crystal, symmetry, case, expt., method, volume [Å³ per atom]
tantalum dioxide, P63/mmc, -, TaO2 (I41/a): volume = 11.31 Å³/atom (diffraction), DFT-LDA, 12.0
"manganese(II,III) oxide", Fd-3m, at 8 GPa, "Mn3O4 (I41/amd) at ambient pressure: volume = 11.25 Å³/atom (295 K, diffraction)", GGA-PBEsol, 9.4
MgPbO3, R-3, at 5 GPa, -, GGA-PBEsol, 11.8
KLi4NbO5, P-1, -1.5% biaxial strain in the (001) plane, -, GGA-PBEsol, 10.6
SnSi3Ge4, Amm2, at 2 GPa, -, GGA-PBE, 23.2
carbon dioxide, Ima2, +1% biaxial strain in the (010) plane, "unstrained CO2 (Pa-3): volume = 14.82 Å³/atom (150 K, diffraction)", GGA-PBEsol, 9.3
KNaH2S2, Pm, -0.5% biaxial strain in the (001) plane, -, GGA-PBE, 21.6
YRh2Si2, I4/mmm, -, -, PET-MAD-S 1.6 (machine-learned potential), 16.2
GeSi2, C2/m, -3% biaxial strain in the (001) plane, -, Tersoff (force field), 20.1
half-Heusler LuAuSn, -, at 1 GPa, LuAuSn (F-43m) at ambient pressure: volume = 23.58 Å³/atom (diffraction), r²SCAN, 23.8
MgTaNbO6, P-421m, -1.6% uniaxial strain along [001], -, GGA-PBEsol, 11.3
Ni2Ti2P3F3, R3, -, -, GGA-PBE, 17.5